| compound | space group | system | experimental value | method | volume [Å3/atom] |
|---|---|---|---|---|---|
| NdV3P3 | Pmc21, orthorhombic | - | - | DFT-PBE | 18 |
| Ag2Ca2SbAs | Pmm2, orthorhombic | - | - | revTPSS | 24 |
| Ag3Cd | Pnnm, orthorhombic | biaxially strained by +1% in the (100) plane | - | DFT-PBE | 19 |
| Hg2MgZn3Se6 | P1 | P1 order with 43% unlike pairs | - | DFT-PBEsol | 25 |
| D023 ZrAl3 | I4/mmm | at 5 GPa | ZrAl3 (I4/mmm) at ambient pressure: volume 17.26 Å³/atom (diffraction) | PET-OMat-S (machine-learned potential) | 17 |
| W3Ge2Si4 | Cm, monoclinic | biaxially strained by +1.5% in the (100) plane | - | DFT (LDA) | 14 |
| Ba2PbNbO6 | P4/mmm | - | - | DFT-PBEsol | 15 |
| BiCuSeO | P4/nmm, tetragonal | at 8 GPa | - | DFT (LDA) | 16 |
| GdIn3 | Pm-3m, cubic | - | - | LDA+U | 23 |
| ReB2-type ruthenium diboride | - | - | RuB2 (Pmmn): volume 8.97 Å³/atom (diffraction) | PET-OMAD-S (machine-learned potential) | 9 |
| wurtzite aluminum antimonide | - | biaxially strained by -1% in the (11-20) plane | unstrained AlSb (F-43m): volume 28.86 Å³/atom (diffraction) | SevenNet-l3i5 (machine-learned potential) | 30 |
| Sn3N2P2 | P21/m | - | - | PET-OMat-S (machine-learned potential) | 22 |
| MgAg2 | Fd-3m, cubic | - | - | PET-OMat-S (machine-learned potential) | 20 |
| alpha-sodium disulfide | - | - | NaS (R-3m): volume 26.23 Å³/atom (diffraction) | DFT (LDA) | 21 |
| Hf2Ti2S7Se | Cm, monoclinic | - | - | PET-MAD-S 1.6 (machine-learned potential) | 22 |
| Ga2S2Se | P-3m1, trigonal | at 4 GPa | - | PBE+D3(BJ) | 21 |
| TeBr2 | P42/mnm | - | - | rev-vdW-DF2 | 41 |
| Ga3BAs3Sb | Cm, monoclinic | - | - | DFT-r2SCAN | 22 |
| silver chromium disulfide | R3m, rhombohedral | -1.5% axial strain in the [1-100] direction | unstrained AgCrS2 (R3m): volume 18.11 Å³/atom (diffraction) | SevenNet-0 (machine-learned potential) | 18 |
| Zr3NbC4 | R-3m, rhombohedral | biaxially strained by +1% in the (0001) plane | - | PET-OMat-S (machine-learned potential) | 13 |
| FeNbS4 | Pm, monoclinic | - | - | rev-vdW-DF2 | 17 |
| Cd3HgS3Se | Pm | -1.5% uniaxial strain along [001] | - | Stillinger-Weber (force field) | 25 |
| TaW3Mo2N6 | P3m1, trigonal | biaxially strained by -0.8% in the (0001) plane | - | DFT-r2SCAN | 10 |
| Sn2GaTaO6 | P4/mmm, tetragonal | - | - | DFT-PBE | 13 |